[PET-MAD-S 1.6 (machine-learned potential)] rhombohedral KNbO3 (space group R3m), -1% uniaxial strain along [0001]: mean atomic volume = 13.0 Å³/atom [measured: unstrained KNbO3 (P4mm): volume 12.98 Å³/atom (diffraction)]
[MACE-MPA-0 (machine-learned potential)] La3TiAl2O9 (space group Cmmm): modulus of rigidity (Hill average) = 106.4 GPa, modulus of elasticity (Hill average) = 270.3 GPa, νH = 0.271, speed of sound (longitudinal, polycrystalline) = 7.285 km/s, polycrystalline transverse sound velocity = 4.086 km/s, Debye temperature ΘD from the average sound velocity = 599.6 K
[DFT-r2SCAN] gamma′-AlCu3, under biaxial strain of -1% in the (001) plane: calculated Eg = 0.00 eV
[DFT-r2SCAN] monoclinic AlN8Sc7 (space group Cm), with the lattice vectors of In7AlN8: average nearest-neighbour interatomic distance = 2.080 Å, average distance from the Sc site to its 4 nearest neighbors = 2.148 Å
[HSE06@PBE] trigonal CdMg3O6Zn2 (space group P3m1): calculated minimum direct energy gap = 3.261 eV
[CHGNet 0.3.0 (machine-learned potential)] Ni2GeO4 (space group Fd-3m), +1.5% biaxial strain in the (001) plane: mean atomic volume = 10.5 Å³/atom
[MS2] monoclinic AgH4InO4 (space group P2/m): calculated Eg = 0.49 eV
[GW (G₀W₀@PBE)] zinc(II) oxide, under biaxial strain of +3% in the (0001) plane: calculated minimum direct energy gap = 2.031 eV [measured: unstrained ZnO (P63mc): band gap 3.37 eV (300 K)]